BFLiO4P in Cc was studied in r²SCAN, where its volume equals 11.0 A^3/atom. Within GGA-PBE, Co2P4SSi in C2/m is found to have a volume of 14.6 A^3/atom. Within r²SCAN+rVV10, K6LaSb3 in C2/m is found to have a volume of 40.7 A^3/atom. Within r²SCAN+U, orthorhombic yttrium manganite in Pnma is found to have a volume of 11.4 A^3/atom. Measurements on YMnO3 (P63cm) find a volume of 12.52 Å³/atom (200 K, diffraction). Within r²SCAN+D4, rock-salt lithium iodide is found to have a volume of 26.8 A^3/atom. When it is measured, the volume is 27.00 Å³/atom (diffraction). Within GGA-PBE, LuNi4Sb3Sc2 in P3m1 is found to have a volume of 18.2 A^3/atom. YReB4 in Cmmm was studied in GGA-PBE, where its volume equals 10.4 A^3/atom. Within GGA-PBE, TaOs in P4/mmm is found to have a volume of 16.2 A^3/atom.